Calculated properties

Compound  Symmetry  System  observed  Method  Remark  Result
Mo2AlRh  I4/mmm  -  -  HSE06 hybrid DFT  -  formation energy from the elements -0.39 eV/atom
CsNaTe  No. 187  -  -  MS-B86bl  -  electron band mass 0.29 m0
Zn3Ga3Sb2AsS3  No. 8  -  -  PET-OMat-S (machine-learned potential)  -  bulk modulus K 53 GPa
Sr2AuZn  No. 38  -  -  r2SCAN meta-GGA  -  ρ_calc 5.994 g/cm³; ⟨d_NN⟩ 2.992 angstrom; lattice parameter a 4.520 angstrom; unit-cell parameter b 4.567 angstrom; cell length c 11.75 angstrom; mean Au-site bond distance (CN = 2) 2.678 angstrom
TaVSi2  No. 10  -  -  HSE06 hybrid DFT  doubtful: it includes the strain energy of another functional's geometry  formation energy from the elements -0.32 eV/atom
Ga2AlBP4  No. 38  -  -  r2SCAN meta-GGA  doubtful  static dielectric constant ε_0 10.9
Cd3SSe2  No. 8  -  -  PET-MAD-S 1.6 (machine-learned potential)  -  cell volume per atom 27.6 A^3/atom
In3GaAl2Sb6  No. 8  -  -  DFT (PBEsol)  -  longitudinal sound velocity v_l (polycrystalline) 3.902 km/s; v_t (polycrystal) 2.161 km/s; elastic-constant Debye temperature T_D 226.6 K
InGa3Sb2As2  No. 25  -  -  DFT (PBEsol)  -  Vickers hardness (empirical model) 4.750 GPa; longitudinal sound velocity v_l (polycrystalline) 4.201 km/s; v_t (polycrystal) 2.384 km/s; elastic-constant Debye temperature T_D 263.4 K
Mo2RuIr5Al4  I4/mmm  +0.8% uniaxial strain along [100]  -  DFT (PBEsol)  without LO-TO splitting  ω_max(Γ) 386 cm-1
BeS  P42/mnm  -  -  r2SCAN meta-GGA  -  largest normal-mode wavenumber at the simulation cell's Brillouin-zone center 619.7 cm-1
D019 Fe3Sn  P63/mmc  -  ordered moment = 2.2 μB (for Fe, saturation magnetisation)  WC  -  density of electronic states g(E) within roughly 0.2 eV on either side of the Fermi level 0.658 states/eV per atom; spin polarization near E_F -2.85 %; largest single-site spin moment (m_max) 2.361 μ_B